With PBEsol, we obtain for TaNb₂AlB₈ (P6/mmm, hexagonal) (remark: without LO-TO splitting) a maximum zone-center phonon frequency (no LO-TO splitting) of 866 cm-1.

Calculations on KPbF₃ (Pmmn, orthorhombic) with HSE06 yield a computed energy band gap of 5.3 eV.

With Stillinger-Weber (force field), we obtain for Hg4ZnS4Se (R3m) an incompressibility of 70 GPa.

With rev-vdW-DF2, we obtain for Li₂CaI₄ (C2/m, monoclinic) an electron effective mass of 0.75 m₀.

With r2SCAN, we obtain for TiTa₃N₄ (P6̄m2, hexagonal) (on the lattice of TiMo3N4) a N(E) within ~0.2 eV of EF of 0.404 states/eV per atom.

With HSE06, we obtain for AgCuHgSnTe₄ (I4̄, tetragonal) (at 2 GPa) a cell volume per atom of 31 Å^3/atom.

With PBEsol, we obtain for Ti4Pt3Cu (Pmmm) a θD^el of 332.9 K.

With r2SCAN, we obtain for Sc₂HfAu₂ (P3̄m1, trigonal) a cell volume per atom of 22 Å^3/atom.

Calculations on Cd₄PbSTe₄ (R3m, rhombohedral) with HSE06 yield an electron effective mass of 0.24 m₀.

Calculations on SrCo₂Ga₂ (I4/mmm, tetragonal) with HSE06 yield a frequency of the lowest Γ-point optical mode (negative values denote imaginary frequencies) of 114.1 cm-1.

Calculations on In4BAs3Sb2 (Cm) with r2SCAN yield a unit-cell parameter a of 14.13 Å, a lattice parameter b of 4.231 Å, a lattice parameter c of 10.43 Å, a mass density of 5.692 g cm⁻³, a mean nearest-neighbour (NN) spacing of 2.471 Å and a cell angle beta (conventional cell) of 118.6 degrees.

Calculations on Co₂Fe (C2/c, monoclinic) with SevenNet-0 (machine-learned potential) yield a frequency of the lowest Γ-point optical mode (negative values denote imaginary frequencies) of 107.6 cm-1.

Calculations on Sn₅GeSi₃C₃ (Cm, monoclinic) (+2% biaxial strain in the (010) plane) with r2SCAN yield a unit-cell parameter a of 6.805 Å, a lattice parameter b of 11.44 Å, a lattice parameter c of 6.906 Å, a mass density of 5.142 g cm⁻³, a mean nearest-neighbour (NN) spacing of 2.248 Å and a shortest Si nearest-neighbour distance of 2.344 Å.

With PBEsol+DMFT, we obtain for YTiPt4Al2 (P-6m2) a largest screened d-shell local moment in the paramagnetic phase of 0.196 Bohr magnetons, a highest instantaneous on-site magnetic moment of the d electrons of 1.589 Bohr magnetons and a quasiparticle mass renormalisation of 1.077.

With HSE06, we obtain for Cd₄ZnSTe₄ (R3m, rhombohedral) (-0.5% biaxial strain in the (11-20) plane) (remark: without LO-TO splitting) a maximum zone-center phonon frequency (no LO-TO splitting) of 273 cm-1.

Calculations on F (fluorine) (R3̄m, rhombohedral) with r²SCAN+D3(BJ) (remark: doubtful: two programs disagree under rVV10) yield a cell volume per atom of 14 Å^3/atom.

Calculations on SrScAgSe3 (Cmcm) with SevenNet-0 (machine-learned potential) yield a cell volume per atom of 24 Å^3/atom.

Calculations on Al2ZrN2 (R-3m) with optB88-vdW yield a formation enthalpy of -1.2 eV atom⁻¹.

With rev-vdW-DF2, we obtain for Sn₂TaSe₄Te₂ (C2/m, monoclinic) a N(E) within ~0.2 eV of EF of 0.501 states/eV per atom.

Calculations on TiGeSi₂O₈ (Immm, orthorhombic) (+1.6% biaxial strain in the (001) plane) with PBEsol yield an E(ε) − E(0) of 10.42 meV atom⁻¹ and a half-trace of the in-plane stress tensor (compression negative) of 11.36 GPa.

Calculations on KNaLi2Be4P4 (C2/m) with LC-ωPBE yield a computed energy band gap of 6.4 eV.

In experiments on HgSe (F-43m), the volume is 28.15 Å³/atom (diffraction). Calculations on HgSe (Pmmn) with LDA yield a cell volume per atom of 31 Å^3/atom.

Calculations on Rb₂MgCdAs₂ (P4̄m2, tetragonal) with PET-MAD-S 1.6 (machine-learned potential) yield an incompressibility of 26 GPa.

With HSE06, we obtain for Sc2Au4Cu2B (I4/mmm) (remark: without LO-TO splitting) a maximum zone-center phonon frequency (no LO-TO splitting) of 523 cm-1.